First-principles data

FeCoNi2 (R-3m), -1.5% biaxial strain in the (0001) plane / DFT-r2SCAN / density of electronic states g(E) within roughly 0.2 eV on either side of the Fermi level: 0.847 states/eV per atom / average vF: 3.711 10⁵ m/s / near-EF spin polarization: -69.52 % / maximum atom-resolved spin moment: 2.742 Bohr magnetons
ReWS4 (P-6m2) / PBE+D3(BJ) / crystal density: 8.055 g/cm³ / average nearest-neighbor distance ⟨dNN⟩: 2.401 Å / lattice constant a: 3.147 Å / cell length c: 11.98 Å / ⟨dNN⟩ (Re site, 6-fold coordination): 2.395 Å
Ta2PbSiGe4 (P-42m), +1% biaxial strain in the (001) plane / DFT-PBE / lattice constant a: 6.053 Å / cell length c: 5.875 Å / crystal density: 6.847 g/cm³ / average nearest-neighbor distance ⟨dNN⟩: 2.528 Å / distance from lead to the closest atom in its first coordination shell: 2.873 Å / distance from lead to the furthest atom in its first coordination sphere: 2.873 Å
CaMoSe2Cl (I-4m2) / PET-OMat-S (machine-learned potential) / formation energy: -0.94 eV per atom
HfVO4 (P4/mmm) / DFT-PBEsol / density of electronic states g(E) within roughly 0.2 eV on either side of the Fermi level: 0.386 states/eV per atom / near-EF spin polarization: 100 % / maximum atom-resolved spin moment: 1.078 Bohr magnetons
CsI (Fm-3m) / LAK / atomic volume: 58.3 A^3/atom; vs experimental value: CsI (Pm-3m): volume = 47.62 Å³/atom (diffraction)
Zr2NbCN2 (Immm) / PET-MAD-S 1.6 (machine-learned potential) / formation energy: -1.48 eV per atom
PbSn4Te5 (I4/mmm), +3% biaxial strain in the (100) plane / PET-MAD-S 1.6 (machine-learned potential) / atomic volume: 34.4 A^3/atom
ordered In0.5Ga0.5As (Aem2) / MACE-MPA-0 (machine-learned potential) / atomic volume: 26.7 A^3/atom
B4N3P (Cm) / DFT-PBE / atomic volume: 7.4 A^3/atom
Sr2AlTaSe6 (C2/m) / DFT-PBEsol / crystal density: 5.812 g/cm³ / average nearest-neighbor distance ⟨dNN⟩: 2.631 Å / lattice constant a: 12.06 Å / length of lattice vector b: 6.980 Å / cell length c: 7.169 Å / β (conventional cell): 125.8 deg
rhombohedral Sb (R-3m), at 6 GPa / MS2 / atomic volume: 26.3 A^3/atom; vs experimental value: Sb (R-3m) at ambient pressure: volume = 30.14 Å³/atom (diffraction)
ZrBr4 (P2/c), -1.5% biaxial strain in the (001) plane / DFT (LDA) / E_strain: 1.521 meV atom⁻¹ / half-trace of the in-plane stress tensor (compression negative): -0.596 GPa
In5GaAl2N8 (Cm) / DFT-PBEsol / calculated min. direct gap: 0.525 eV
HfNi12Ga3 (P4/mmm), +2% biaxial strain in the (001) plane, other dimensions held / DFT (LDA) / calculated electronic band gap: 0.00 eV
FePtPdNi (Pmmm) / DFT-PBE (remark: doubtful: it includes the strain energy of another functional's geometry) / formation energy: -0.14 eV per atom
Cs2CuBiCl6 (P4/mmm) / MACE-MPA-0 (machine-learned potential) / lowest zone-center optical phonon frequency (negative if imaginary): -98.65 cm-1
K2Li2AsBr (R3m), at 2 GPa / DFT-PBEsol / atomic volume: 29.1 A^3/atom
Y4As2O3 (P-6m2) / DFT-PBEsol / calculated electronic band gap: 0.00 eV
La2YAl3O9 (Cmmm) / SevenNet-0 (machine-learned potential) (remark: without LO-TO splitting) / highest Γ-point phonon frequency: 760 cm-1
CaBrCl (P2/m) / DFT-PBE / electron effective mass: 0.71 m_e
LiBaCl3 (Pm-3m) / PBE+D4 / Voigt–Reuss–Hill shear modulus: 22.32 GPa / Young's modulus (Voigt–Reuss–Hill average): 55.67 GPa / stiffness matrix element C11: 67.89 GPa / stiffness matrix element C12: 21.08 GPa / stiffness matrix element C44: 21.62 GPa
magnetite (Fe3O4) (Fd-3m), at 8 GPa / DFT-PBEsol / magnetic moment: 0.57 μB per atom; vs experimental value: Fe3O4 (inverse spinel, Fd-3m) at ambient pressure: saturation moment per atom = 0.57 μB
BaCdF4 (R-3m) / PET-MAD-S 1.6 (machine-learned potential) / compression modulus: 76 GPa
ordered Ge0.5625Si0.4375 (Pm) / DFT-PBEsol / calculated min. direct gap: 0.218 eV
BaAgFeF6 (P-31c) / PBE+U / lattice constant a: 5.920 Å / cell length c: 10.59 Å
A15 Mo3Si (Pm-3n), -2% biaxial strain in the (110) plane / DFT-PBE / crystal density: 9.110 g/cm³ / average nearest-neighbor distance ⟨dNN⟩: 2.498 Å / distance from molybdenum to the closest atom in its first coordination shell: 2.403 Å / distance from molybdenum to the furthest atom in its first coordination sphere: 3.023 Å / (110) out-of-plane strain: 1.729 %; vs experimental value: unstrained Mo3Si (A15, Pm-3n): density = 8.97 g/cm³ (from lattice constants, X-ray)
MnPtTe2 (Imm2), +2.4% biaxial strain in the (001) plane / DFT-PBE / magnetic moment: 0.92 μB per atom
HFeSe2 (Pnnm), +1.5% biaxial strain in the (100) plane / DFT-PBEsol / density of electronic states g(E) within roughly 0.2 eV on either side of the Fermi level: 0.455 states/eV per atom / near-EF spin polarization: 9.54 % / maximum atom-resolved spin moment: 0.689 Bohr magnetons
ordered In0.75Ga0.25As (R3m) / DFT-PBEsol / formation energy: -0.21 eV per atom
ordered Sn0.5Ge0.5 (Pmma), at 6 GPa / DFT-PBEsol / lattice constant a: 4.161 Å / length of lattice vector b: 4.198 Å / cell length c: 5.970 Å / crystal density: 6.094 g/cm³ / average nearest-neighbor distance ⟨dNN⟩: 2.508 Å / ⟨dNN⟩ (Sn site, 4-fold coordination): 2.634 Å
cubic AlAs, +0.75% uniaxial strain along [111] / HSE06@PBE / calculated electronic band gap: 2.08 eV; vs experimental value: unstrained AlAs (F-43m): band gap = 2.16 eV (298 K)